Calculations on monoclinic InMgAgTe3 in Cm, monoclinic (temperature: 300) with Boltzmann equation in PBEsol yield an average lattice thermal conductivity at room temperature from the Boltzmann transport equation (PBEsol) of 2.05 W m⁻¹ K⁻¹, a lattice thermal conductivity along the least conductive direction at room temperature (BTE, PBEsol) of 1.80 W m⁻¹ K⁻¹, a κL,max/κL,min at room temperature from the PBEsol phonon BTE of 1.31, an average fractional linewidth Γ/ω at room temperature from the phonon BTE with PBEsol force constants of 2.68 % and an interband tunnelling share of κ_lat at room temperature (Boltzmann equation, PBEsol functional) of 2.49 %.
Experiment gives Si3N4 (P63/m) a thermal conductivity of 20 W/(m K) (ceramic, 298 K, hot-pressed 1900 °C, 4 wt% Y2O3 additive). Calculations on β-Si3N4 (temperature: 300) with Boltzmann equation in PBEsol yield an average lattice thermal conductivity at room temperature from the Boltzmann transport equation (PBEsol) of 152.60 W m⁻¹ K⁻¹, a lattice thermal conductivity along the least conductive direction at room temperature (BTE, PBEsol) of 103.34 W m⁻¹ K⁻¹, a κL,max/κL,min at room temperature from the PBEsol phonon BTE of 2.43, an average fractional linewidth Γ/ω at room temperature from the phonon BTE with PBEsol force constants of 0.21 % and an interband tunnelling share of κ_lat at room temperature (Boltzmann equation, PBEsol functional) of 0.12 %.
With Boltzmann equation in PBEsol, we obtain for tetragonal In2TeSe2 in I41md, tetragonal (temperature: 300) an average lattice thermal conductivity at room temperature from the Boltzmann transport equation (PBEsol) of 0.57 W m⁻¹ K⁻¹, a lattice thermal conductivity along the least conductive direction at room temperature (BTE, PBEsol) of 0.52 W m⁻¹ K⁻¹, a κL,max/κL,min at room temperature from the PBEsol phonon BTE of 1.15, an average fractional linewidth Γ/ω at room temperature from the phonon BTE with PBEsol force constants of 4.31 % and an interband tunnelling share of κ_lat at room temperature (Boltzmann equation, PBEsol functional) of 14.06 %.
Calculations on Ga5P3Se3 in Pmm2 (temperature: 300, grain: 20) with Boltzmann equation in PBEsol yield an average lattice thermal conductivity at room temperature from the Boltzmann transport equation (PBEsol) of 8.26 W m⁻¹ K⁻¹, a lattice thermal conductivity along the least conductive direction at room temperature (BTE, PBEsol) of 5.58 W m⁻¹ K⁻¹, a κL,max/κL,min at room temperature from the PBEsol phonon BTE of 2.28, an average fractional linewidth Γ/ω at room temperature from the phonon BTE with PBEsol force constants of 0.84 %, an interband tunnelling share of κ_lat at room temperature (Boltzmann equation, PBEsol functional) of 0.98 % and an orientation-averaged lattice thermal conductivity κ_lat including grain-boundary scattering (d = 20 nm, T = 300 K, PBEsol-BTE) of 2.711 W m⁻¹ K⁻¹.
Calculations on triclinic W3TeO12 in P1, triclinic (temperature: 300) with Boltzmann equation in PBEsol yield an average lattice thermal conductivity at room temperature from the Boltzmann transport equation (PBEsol) of 8.99 W m⁻¹ K⁻¹, a lattice thermal conductivity along the least conductive direction at room temperature (BTE, PBEsol) of 8.30 W m⁻¹ K⁻¹, a κL,max/κL,min at room temperature from the PBEsol phonon BTE of 1.19, an average fractional linewidth Γ/ω at room temperature from the phonon BTE with PBEsol force constants of 1.74 % and an interband tunnelling share of κ_lat at room temperature (Boltzmann equation, PBEsol functional) of 5.65 %.
Calculations on cubic ZrCa6O8 in Fm-3m, cubic (temperature: 300) with Boltzmann equation in PBEsol yield an average lattice thermal conductivity at room temperature from the Boltzmann transport equation (PBEsol) of 6.69 W m⁻¹ K⁻¹, a lattice thermal conductivity along the least conductive direction at room temperature (BTE, PBEsol) of 6.69 W m⁻¹ K⁻¹, a κL,max/κL,min at room temperature from the PBEsol phonon BTE of 1.00, an average fractional linewidth Γ/ω at room temperature from the phonon BTE with PBEsol force constants of 2.22 % and an interband tunnelling share of κ_lat at room temperature (Boltzmann equation, PBEsol functional) of 6.41 %.
Calculations on tetragonal AlHg2AgS4 in I-4, tetragonal (temperature: 300) with Boltzmann equation in PBEsol yield an average lattice thermal conductivity at room temperature from the Boltzmann transport equation (PBEsol) of 0.65 W m⁻¹ K⁻¹, a lattice thermal conductivity along the least conductive direction at room temperature (BTE, PBEsol) of 0.59 W m⁻¹ K⁻¹, a κL,max/κL,min at room temperature from the PBEsol phonon BTE of 1.17, an average fractional linewidth Γ/ω at room temperature from the phonon BTE with PBEsol force constants of 5.05 % and an interband tunnelling share of κ_lat at room temperature (Boltzmann equation, PBEsol functional) of 18.44 %.
Calculations on rhombohedral GaZnPS in R3m, rhombohedral (temperature: 300) with Boltzmann equation in PBEsol yield an average lattice thermal conductivity at room temperature from the Boltzmann transport equation (PBEsol) of 33.54 W m⁻¹ K⁻¹, a lattice thermal conductivity along the least conductive direction at room temperature (BTE, PBEsol) of 32.55 W m⁻¹ K⁻¹, a κL,max/κL,min at room temperature from the PBEsol phonon BTE of 1.09, an average fractional linewidth Γ/ω at room temperature from the phonon BTE with PBEsol force constants of 1.23 % and an interband tunnelling share of κ_lat at room temperature (Boltzmann equation, PBEsol functional) of 0.29 %.
With Boltzmann equation in PBEsol, we obtain for BaMg2P2 in P-3m1 (temperature: 300) an average lattice thermal conductivity at room temperature from the Boltzmann transport equation (PBEsol) of 5.77 W m⁻¹ K⁻¹, a lattice thermal conductivity along the least conductive direction at room temperature (BTE, PBEsol) of 4.87 W m⁻¹ K⁻¹, a κL,max/κL,min at room temperature from the PBEsol phonon BTE of 1.28, an average fractional linewidth Γ/ω at room temperature from the phonon BTE with PBEsol force constants of 1.30 % and an interband tunnelling share of κ_lat at room temperature (Boltzmann equation, PBEsol functional) of 1.00 %.
With Boltzmann equation in PBEsol, we obtain for orthorhombic ordered Hg0.25Cd0.75S in Pmn21, orthorhombic (temperature: 300) an average lattice thermal conductivity at room temperature from the Boltzmann transport equation (PBEsol) of 2.46 W m⁻¹ K⁻¹, a lattice thermal conductivity along the least conductive direction at room temperature (BTE, PBEsol) of 2.33 W m⁻¹ K⁻¹, a κL,max/κL,min at room temperature from the PBEsol phonon BTE of 1.12, an average fractional linewidth Γ/ω at room temperature from the phonon BTE with PBEsol force constants of 1.70 % and an interband tunnelling share of κ_lat at room temperature (Boltzmann equation, PBEsol functional) of 4.73 %.
In experiments on GaCuTe2 (I-42d), the thermal conductivity is 6.7 W/(m K) (300 K, less the electrons' part, lattice part). Calculations on chalcopyrite GaCuTe2 in I-42d, tetragonal (temperature: 300) with Boltzmann equation in PBEsol yield an average lattice thermal conductivity at room temperature from the Boltzmann transport equation (PBEsol) of 12.93 W m⁻¹ K⁻¹, a lattice thermal conductivity along the least conductive direction at room temperature (BTE, PBEsol) of 12.90 W m⁻¹ K⁻¹, a κL,max/κL,min at room temperature from the PBEsol phonon BTE of 1.00, an average fractional linewidth Γ/ω at room temperature from the phonon BTE with PBEsol force constants of 1.04 % and an interband tunnelling share of κ_lat at room temperature (Boltzmann equation, PBEsol functional) of 1.42 %.
Calculations on AgMg2GaSe4 in I-42m (temperature: 300) with Boltzmann equation in PBEsol yield an average lattice thermal conductivity at room temperature from the Boltzmann transport equation (PBEsol) of 2.29 W m⁻¹ K⁻¹, a lattice thermal conductivity along the least conductive direction at room temperature (BTE, PBEsol) of 2.17 W m⁻¹ K⁻¹, a κL,max/κL,min at room temperature from the PBEsol phonon BTE of 1.08, an average fractional linewidth Γ/ω at room temperature from the phonon BTE with PBEsol force constants of 2.00 % and an interband tunnelling share of κ_lat at room temperature (Boltzmann equation, PBEsol functional) of 4.41 %.
With Boltzmann equation in PBEsol, we obtain for orthorhombic ZnNa2S2 in Ibam, orthorhombic (temperature: 300, grain: 20) an average lattice thermal conductivity at room temperature from the Boltzmann transport equation (PBEsol) of 1.22 W m⁻¹ K⁻¹, a lattice thermal conductivity along the least conductive direction at room temperature (BTE, PBEsol) of 1.05 W m⁻¹ K⁻¹, a κL,max/κL,min at room temperature from the PBEsol phonon BTE of 1.46, an average fractional linewidth Γ/ω at room temperature from the phonon BTE with PBEsol force constants of 7.04 %, an interband tunnelling share of κ_lat at room temperature (Boltzmann equation, PBEsol functional) of 21.37 % and an orientation-averaged lattice thermal conductivity κ_lat including grain-boundary scattering (d = 20 nm, T = 300 K, PBEsol-BTE) of 0.837 W m⁻¹ K⁻¹.
Calculations on trigonal Mg2SrSb2 in P-3m1, trigonal (temperature: 300) with Boltzmann equation in PBEsol yield an average lattice thermal conductivity at room temperature from the Boltzmann transport equation (PBEsol) of 6.43 W m⁻¹ K⁻¹, a lattice thermal conductivity along the least conductive direction at room temperature (BTE, PBEsol) of 6.31 W m⁻¹ K⁻¹, a κL,max/κL,min at room temperature from the PBEsol phonon BTE of 1.03, an average fractional linewidth Γ/ω at room temperature from the phonon BTE with PBEsol force constants of 1.04 % and an interband tunnelling share of κ_lat at room temperature (Boltzmann equation, PBEsol functional) of 1.18 %.
With Boltzmann equation in PBEsol, we obtain for HgCdS2 in Pna21 (temperature: 300) an average lattice thermal conductivity at room temperature from the Boltzmann transport equation (PBEsol) of 1.39 W m⁻¹ K⁻¹, a lattice thermal conductivity along the least conductive direction at room temperature (BTE, PBEsol) of 1.33 W m⁻¹ K⁻¹, a κL,max/κL,min at room temperature from the PBEsol phonon BTE of 1.08, an average fractional linewidth Γ/ω at room temperature from the phonon BTE with PBEsol force constants of 2.88 % and an interband tunnelling share of κ_lat at room temperature (Boltzmann equation, PBEsol functional) of 9.21 %.
Calculations on tetragonal ordered ZnSe0.2S0.8 in I-4, tetragonal (temperature: 300) with Boltzmann equation in PBEsol yield an average lattice thermal conductivity at room temperature from the Boltzmann transport equation (PBEsol) of 23.73 W m⁻¹ K⁻¹, a lattice thermal conductivity along the least conductive direction at room temperature (BTE, PBEsol) of 22.76 W m⁻¹ K⁻¹, a κL,max/κL,min at room temperature from the PBEsol phonon BTE of 1.06, an average fractional linewidth Γ/ω at room temperature from the phonon BTE with PBEsol force constants of 1.39 % and an interband tunnelling share of κ_lat at room temperature (Boltzmann equation, PBEsol functional) of 0.68 %.
With Boltzmann equation in PBEsol, we obtain for orthorhombic ordered MgTe0.75S0.25 in Pmm2, orthorhombic (temperature: 300) an average lattice thermal conductivity at room temperature from the Boltzmann transport equation (PBEsol) of 5.53 W m⁻¹ K⁻¹, a lattice thermal conductivity along the least conductive direction at room temperature (BTE, PBEsol) of 4.89 W m⁻¹ K⁻¹, a κL,max/κL,min at room temperature from the PBEsol phonon BTE of 1.36, an average fractional linewidth Γ/ω at room temperature from the phonon BTE with PBEsol force constants of 1.15 % and an interband tunnelling share of κ_lat at room temperature (Boltzmann equation, PBEsol functional) of 1.33 %.
With Boltzmann equation in PBEsol, we obtain for cubic ordered ZnTe0.75Se0.25 in P-43m, cubic (temperature: 300) an average lattice thermal conductivity at room temperature from the Boltzmann transport equation (PBEsol) of 12.92 W m⁻¹ K⁻¹, a lattice thermal conductivity along the least conductive direction at room temperature (BTE, PBEsol) of 12.92 W m⁻¹ K⁻¹, a κL,max/κL,min at room temperature from the PBEsol phonon BTE of 1.00, an average fractional linewidth Γ/ω at room temperature from the phonon BTE with PBEsol force constants of 1.12 % and an interband tunnelling share of κ_lat at room temperature (Boltzmann equation, PBEsol functional) of 1.79 %.
Calculations on tetragonal AlAgTe2 in I-42d, tetragonal (temperature: 300, grain: 20) with Boltzmann equation in PBEsol yield an average lattice thermal conductivity at room temperature from the Boltzmann transport equation (PBEsol) of 2.14 W m⁻¹ K⁻¹, a lattice thermal conductivity along the least conductive direction at room temperature (BTE, PBEsol) of 2.03 W m⁻¹ K⁻¹, a κL,max/κL,min at room temperature from the PBEsol phonon BTE of 1.08, an average fractional linewidth Γ/ω at room temperature from the phonon BTE with PBEsol force constants of 2.31 %, an interband tunnelling share of κ_lat at room temperature (Boltzmann equation, PBEsol functional) of 3.79 % and an orientation-averaged lattice thermal conductivity κ_lat including grain-boundary scattering (d = 20 nm, T = 300 K, PBEsol-BTE) of 0.76 W m⁻¹ K⁻¹.
Calculations on cubic Mg3NF3 in Pm-3m, cubic (temperature: 300, grain: 20) with Boltzmann equation in PBEsol yield an average lattice thermal conductivity at room temperature from the Boltzmann transport equation (PBEsol) of 16.74 W m⁻¹ K⁻¹, a lattice thermal conductivity along the least conductive direction at room temperature (BTE, PBEsol) of 16.74 W m⁻¹ K⁻¹, a κL,max/κL,min at room temperature from the PBEsol phonon BTE of 1.00, an average fractional linewidth Γ/ω at room temperature from the phonon BTE with PBEsol force constants of 1.91 %, an interband tunnelling share of κ_lat at room temperature (Boltzmann equation, PBEsol functional) of 3.63 % and an orientation-averaged lattice thermal conductivity κ_lat including grain-boundary scattering (d = 20 nm, T = 300 K, PBEsol-BTE) of 7.00 W m⁻¹ K⁻¹.
Calculations on 9R-BaGeO3 in R-3m, rhombohedral (temperature: 300) with Boltzmann equation in PBEsol yield an average lattice thermal conductivity at room temperature from the Boltzmann transport equation (PBEsol) of 3.48 W m⁻¹ K⁻¹, a lattice thermal conductivity along the least conductive direction at room temperature (BTE, PBEsol) of 3.28 W m⁻¹ K⁻¹, a κL,max/κL,min at room temperature from the PBEsol phonon BTE of 1.09, an average fractional linewidth Γ/ω at room temperature from the phonon BTE with PBEsol force constants of 2.70 % and an interband tunnelling share of κ_lat at room temperature (Boltzmann equation, PBEsol functional) of 11.38 %.
With Boltzmann equation in PBEsol, we obtain for monoclinic V3BaO8 in P21/m, monoclinic (temperature: 300, grain: 50) (remark: without scattering by spins) an average lattice thermal conductivity at room temperature from the Boltzmann transport equation (PBEsol) of 1.29 W m⁻¹ K⁻¹, a lattice thermal conductivity along the least conductive direction at room temperature (BTE, PBEsol) of 0.84 W m⁻¹ K⁻¹, a κL,max/κL,min at room temperature from the PBEsol phonon BTE of 2.30 and an orientation-averaged lattice thermal conductivity κ_lat including grain-boundary scattering (d = 50 nm, T = 300 K, PBEsol-BTE) of 1.24 W m⁻¹ K⁻¹.
Calculations on Ba2Al2O5 in Pbca (temperature: 300) with Boltzmann equation in PBEsol yield an average lattice thermal conductivity at room temperature from the Boltzmann transport equation (PBEsol) of 1.37 W m⁻¹ K⁻¹, a lattice thermal conductivity along the least conductive direction at room temperature (BTE, PBEsol) of 0.81 W m⁻¹ K⁻¹, a κL,max/κL,min at room temperature from the PBEsol phonon BTE of 2.26, an average fractional linewidth Γ/ω at room temperature from the phonon BTE with PBEsol force constants of 2.82 % and an interband tunnelling share of κ_lat at room temperature (Boltzmann equation, PBEsol functional) of 37.33 %.
With Boltzmann equation in PBEsol, we obtain for MgHgSe2 in I-42d (temperature: 300, grain: 20) an average lattice thermal conductivity at room temperature from the Boltzmann transport equation (PBEsol) of 0.81 W m⁻¹ K⁻¹, a lattice thermal conductivity along the least conductive direction at room temperature (BTE, PBEsol) of 0.78 W m⁻¹ K⁻¹, a κL,max/κL,min at room temperature from the PBEsol phonon BTE of 1.13, an average fractional linewidth Γ/ω at room temperature from the phonon BTE with PBEsol force constants of 4.69 %, an interband tunnelling share of κ_lat at room temperature (Boltzmann equation, PBEsol functional) of 12.86 % and an orientation-averaged lattice thermal conductivity κ_lat including grain-boundary scattering (d = 20 nm, T = 300 K, PBEsol-BTE) of 0.44 W m⁻¹ K⁻¹.